DFT results

Formula	Space group	Case	experiment	Method	Remark	Conduction band minimum below the vacuum level [eV]
orthorhombic germanium(II) sulfide(001)	-	S termination above Ge, from the bulk band edges	GeS (Pnma): electron affinity 4.11 eV (photoemission ionisation energy minus band gap)	DFT-HSE06	-	4.10
Nd₃TaO₇(001)	No. 20	Nd₂O₃ termination above O, from the bulk band edges	-	DFT-r2SCAN	4f levels left out	0.36
Ba2GdCl7	P21/c	(001) surface, ending in Cl over Ba, Cl and Cl, from the bulk band edges	-	r2SCAN+rVV10	-	3.09
BaCaFe₄O₈(10-10)	No. 162	Fe₂O₃ termination above Fe₂O₃, from the bulk band edges	-	r2SCAN+U	-	3.83
Cu2MgGeTe4	I-42m	(110) surface, ending in Te over 2 Cu, from the bulk band edges	-	DFT-HSE06	-	4.86
γ-tungstic oxide(010)	-	a half-occupied layer of O termination above a half-occupied layer of O and W₂O₃, from the bulk band edges	WO3 (P21/c): electron affinity 6.4 eV	DFT-HSE06	-	6.09
Cu2HgSiSe4	I-42m	(101) surface, ending in half a plane of Hg over Se, from the bulk band edges	-	DFT-r2SCAN	-	4.58
monocalcium ferrite (CaFe₂O₄)	No. 62	(001) surface plane, O termination above O and Ca, from the bulk band edges	-	r2SCAN+U	-	3.94
RbBiSiS₄(001)	No. 14	Rb termination above S, from the bulk band edges	-	DFT-HSE06	-	1.75
ScAl7N8	Cm	(001) surface, ending in Al2N over N, from the bulk band edges	-	DFT-HSE06	-	1.61
calcium metaniobate (CaNb₂O₆)	No. 12	(001) surface plane, O termination above Nb, O and O, from the bulk band edges	-	DFT-r2SCAN	-	2.64
silver zinc diphosphate (Ag₂ZnP₂O₇)	No. 136	(001) surface plane, a half-occupied layer of Ag termination above 7 O, from the bulk band edges	-	DFT-r2SCAN	-	2.82
BaSn(PO₄)₂(11-2)	No. 12	O termination above O and 2 O, from the bulk band edges	-	DFT-r2SCAN	-	3.17
Sr₃Al₂P₄(110)	No. 15	AlP termination above Sr, from the bulk band edges	-	DFT-r2SCAN	-	2.23
ordered Mg₀.₇₅Cd₀.₂₅Se(110)	No. 215	MgCdSe₂ termination above Mg₂Se₂, from the bulk band edges	-	DFT-HSE06	-	3.81
antifluorite Rb2S	Fm-3m	(111) surface, ending in Rb over S, from the bulk band edges	-	DFT-HSE06	-	0.45
K₃Ta₂S₁₁(001)	No. 15	S (out of KS₂) termination above KS (out of KS₂) and K, from the bulk band edges	-	r2SCAN+rVV10	-	2.97
ordered Ba₀.₇₅Sr₀.₂₅F₂(110)	No. 139	Ba₂F₄ termination above BaSrF₄, from the bulk band edges	-	DFT-HSE06	-	-0.68
α-zinc borate phosphate(010)	-	a half-occupied layer of Zn termination above BO₂, from the bulk band edges	-	DFT-HSE06	-	2.27
ε-VO(PO4)	Cc	(010) surface, ending in half a plane of O over V, from the bulk band edges	-	DFT-HSE06	-	6.36
Sr₂Cu₂HfS₅(10-1)	No. 12	Cu termination above S, from the bulk band edges	-	DFT-r2SCAN	-	4.25
Sc₂V₂O₇(001)	No. 2	O termination above ScO, from the bulk band edges	-	DFT-HSE06	-	3.38
titanium(III) borate (TiBO₃)	No. 15	(111) surface plane, O termination above TiBO, from the bulk band edges	-	DFT-HSE06	-	2.90
BiSbSe₃(102)	No. 62	Se termination above Bi, from the bulk band edges	-	r2SCAN+rVV10	-	4.22
RhSbP(010)	No. 14	SbP termination above Rh, from the bulk band edges	-	DFT-HSE06	-	4.66
BiSbTe₃(10-2)	No. 11	Te termination above BiTe, Sb and Te, from the bulk band edges	-	r2SCAN+rVV10	-	4.53
bismuth orthoniobate (BiNbO₄)	No. 36	(010) surface plane, O termination above Bi, from the bulk band edges	-	DFT-r2SCAN	-	3.99
Cu₂MgSnTe₄(103)	No. 82	Sn termination above Te, from the bulk band edges	-	DFT-HSE06	-	4.63
AuSnF₆(212)	No. 2	F termination above 2 F, from the bulk band edges	-	r2SCAN+rVV10	-	7.02
lithium indium pyrophosphate (LiInP₂O₇)	No. 4	(100) surface plane, O termination above O, from the bulk band edges	-	DFT-HSE06	-	2.59
LaInPO(01-15)	No. 166	O termination above In, from the bulk band edges	-	DFT-HSE06	-	1.90
Ba4Si2Te5Se3	P1	(001) surface, ending in Ba over Te, from the bulk band edges	-	r2SCAN+rVV10	-	2.20